1. CsIO<sub>6</sub>Ti (P312): r2SCAN+D3(BJ) (remark: without LO-TO splitting) ω<sub>max</sub>(Γ) 696 cm^-1
2. ordered Sn<sub>0.4</sub>Ge<sub>0.6</sub> (R3m): PBEsol (remark: without LO-TO splitting) ω<sub>max</sub>(Γ) 260 cm^-1
3. Ga4As2BiP (I-4), -0.8% biaxial strain in the (110) plane: GFN1-xTB (tight binding) (remark: without LO-TO splitting) ω<sub>max</sub>(Γ) 263 cm^-1
4. Al<sub>4</sub>As<sub>2</sub>GaSb<sub>3</sub> (R3m): MACE-MPA-0 (machine-learned potential) (remark: without LO-TO splitting) ω<sub>max</sub>(Γ) 329 cm^-1
5. BaZrAs2O8 (P-3m1): HSE06 (remark: without LO-TO splitting) ω<sub>max</sub>(Γ) 1014 cm^-1
6. α-quartz O<sub>2</sub>Si, at a pressure of 8 GPa: r2SCAN (remark: without LO-TO splitting) ω<sub>max</sub>(Γ) 1154 cm^-1 [experimental value: O2Si (P3221) at ambient pressure: highest zone-centre phonon 1157 cm⁻¹ (1.5 K, infrared reflectivity fit)]
7. Ni3Al2Bi (P-6m2): PBEsol (remark: without LO-TO splitting) ω<sub>max</sub>(Γ) 312 cm^-1
8. Nb<sub>8</sub>Ni<sub>3</sub>Ru (C2/m), (001)-plane biaxial strain: -3%, cell clamped out of plane: PET-OMAD-S (machine-learned potential) (remark: without LO-TO splitting) ω<sub>max</sub>(Γ) 277 cm^-1
9. Br<sub>2</sub>Cl<sub>4</sub>Cs<sub>2</sub>Ti (C2/m), with the lattice vectors of Cs<sub>2</sub>HfCl<sub>4</sub>Br<sub>2</sub>: PET-OMAD-S (machine-learned potential) (remark: without LO-TO splitting) ω<sub>max</sub>(Γ) 320 cm^-1
10. SbSrTi (I4/mmm), (110)-plane biaxial strain: +1%, cell clamped out of plane: MACE-MPA-0 (machine-learned potential) (remark: without LO-TO splitting) ω<sub>max</sub>(Γ) 163 cm^-1
11. F<sub>6</sub>NaRb<sub>2</sub>Tl (R-3): r2SCAN (remark: without LO-TO splitting) ω<sub>max</sub>(Γ) 486 cm^-1
12. S<sub>2</sub>Se<sub>2</sub>TeZn<sub>5</sub> (R3m), (10-10)-plane biaxial strain: +3%, cell clamped out of plane: PBEsol (remark: without LO-TO splitting) ω<sub>max</sub>(Γ) 301 cm^-1
13. 6H-CSi, at a pressure of 7.5 GPa: r2SCAN (remark: without LO-TO splitting) ω<sub>max</sub>(Γ) 986 cm^-1 [experimental value: CSi (3-layer polytype, F-43m) at ambient pressure: highest zone-centre phonon 795 cm⁻¹ (Raman)]
14. N<sub>4</sub>Ti<sub>3</sub> (R-3m): PBEsol (remark: without LO-TO splitting) ω<sub>max</sub>(Γ) 713 cm^-1
15. Te3SeO8 (C2), at 2 GPa: r2SCAN (remark: without LO-TO splitting) ω<sub>max</sub>(Γ) 813 cm^-1
16. Bi<sub>2</sub>OS<sub>2</sub> (P4/nmm), -3% (110) biaxial strain: r2SCAN+D3(BJ) (remark: without LO-TO splitting) ω<sub>max</sub>(Γ) 499 cm^-1
17. BiGe<sub>2</sub>SbSe<sub>5</sub> (Cm): r2SCAN (remark: without LO-TO splitting) ω<sub>max</sub>(Γ) 207 cm^-1
18. Nb<sub>4</sub>W (I4/m), -0.75% (001) biaxial strain: MACE-MPA-0 (machine-learned potential) (remark: without LO-TO splitting) ω<sub>max</sub>(Γ) 224 cm^-1
19. Fe2CrCSn (P4/mmm), -3% uniaxial strain along [001]: HSE06 (remark: doubtful; without LO-TO splitting) ω<sub>max</sub>(Γ) 619 cm^-1
20. LaSe2 (Immm), +1.5% biaxial strain in the (010) plane: PBEsol (remark: without LO-TO splitting) ω<sub>max</sub>(Γ) 277 cm^-1
21. Fr<sub>2</sub>H<sub>6</sub>Pd (Fm-3m), at a pressure of 3 GPa: PBEsol (remark: without LO-TO splitting) ω<sub>max</sub>(Γ) 1974 cm^-1
22. AuO<sub>2</sub>Rh (P6<sub>3</sub>/mmc): LDA (remark: without LO-TO splitting) ω<sub>max</sub>(Γ) 663 cm^-1
23. TaNb5S6 (P-31m), +1% biaxial strain in the (0001) plane: r2SCAN (remark: without LO-TO splitting) ω<sub>max</sub>(Γ) 372 cm^-1
24. InMgRh<sub>2</sub> (Fm-3m): PBEsol (remark: without LO-TO splitting) ω<sub>max</sub>(Γ) 287 cm^-1